Computed values

Ga<sub>3</sub>Te<sub>2</sub>Se, Bi atom occupying a Se lattice site (BiSe) (site 1 of 2) in a sheet, 25% Bi | DFT (LDA) | calculated largest gap near E<sub>F</sub>: 0.967 eV | calculated E<sub>LUMO</sub> − E<sub>HOMO</sub>: 0.000 eV
HfZrO4 (space group P-4m2), neutral Zr interstitial, 24-atom cell | DFT-PBEsol | calculated largest gap near E<sub>F</sub>: 1.923 eV | calculated E<sub>LUMO</sub> − E<sub>HOMO</sub>: 1.054 eV
wurtzite MgTe (space group P6<sub>3</sub>mc), neutral missing Mg atom (VMg), 36-atom cell | hybrid DFT (HSE06) | calculated largest gap near E<sub>F</sub>: 2.554 eV | net spin magnetic moment per cell: 2 μ_B | highest spin moment of any atom: 0.300 μ_B; vs lab value: undoped MgTe (β, wurtzite, P63mc): band gap = 3.49 eV (direct)
wurtzite CdTe (space group P63mc), neutral Te vacancy, 36-atom cell | DFT-PBEsol | calculated largest gap near E<sub>F</sub>: 0.976 eV | calculated E<sub>LUMO</sub> − E<sub>HOMO</sub>: 0.976 eV; vs lab value: CdTe (P63mc): band gap = 1.47 eV (film, UV-Vis absorption)
Al<sub>3</sub>PAs<sub>2</sub> (space group I-4m2), neutral As-on-Al antisite (AsAl) (next to 4 As), 54-atom cell | HSE06@PBE | calculated largest gap near E<sub>F</sub>: 0.576 eV | calculated E<sub>LUMO</sub> − E<sub>HOMO</sub>: 0.444 eV
Mg<sub>2</sub>SSe (space group P-4m2), Br atom occupying a Se lattice site (BrSe), 1 in 8 | revTPSS | calculated largest gap near E<sub>F</sub>: 2.828 eV | calculated E<sub>LUMO</sub> − E<sub>HOMO</sub>: 0.000 eV
WMoS<sub>4</sub> (space group P-6m2), Cr atom occupying a Mo lattice site (CrMo), 1 in 4 | DFT-PBE (remark: doubtful) | calculated largest gap near E<sub>F</sub>: 0.563 eV | calculated E<sub>LUMO</sub> − E<sub>HOMO</sub>: 0.563 eV; vs lab value: undoped WMoS4 (alloy, P63/mmc): band gap = 1.4 eV (photoluminescence at ambient conditions)
MgCdZn2O4 (space group P3m1), neutral Mg-on-Zn antisite (site 2 of 2), 32-atom cell | HSE06@PBE | calculated largest gap near E<sub>F</sub>: 2.021 eV | calculated E<sub>LUMO</sub> − E<sub>HOMO</sub>: 2.021 eV
zinc-blende AlAs (space group F-43m) | HSE06@PBE | calculated largest gap near E<sub>F</sub>: 2.089 eV | calculated E<sub>LUMO</sub> − E<sub>HOMO</sub>: 2.089 eV; vs lab value: band gap = 2.15 eV (zincblende, 300 K, indirect)
ScYSi<sub>2</sub>O<sub>7</sub> (space group C2), neutral Li interstitial defect (Li<sub>i</sub>), 33-atom cell | HSEsol | calculated largest gap near E<sub>F</sub>: 6.188 eV | calculated E<sub>LUMO</sub> − E<sub>HOMO</sub>: 0.259 eV | net spin magnetic moment per cell: 1 μ_B | highest spin moment of any atom: 0.445 μ_B
InGaAl2P4 (space group P-42m, No. 111) | DFT-PBE | calculated largest gap near E<sub>F</sub>: 1.444 eV | calculated E<sub>LUMO</sub> − E<sub>HOMO</sub>: 1.444 eV
Cd<sub>4</sub>SSe<sub>3</sub> (space group Cm) | DFT-PBEsol | calculated largest gap near E<sub>F</sub>: 0.614 eV | calculated E<sub>LUMO</sub> − E<sub>HOMO</sub>: 0.614 eV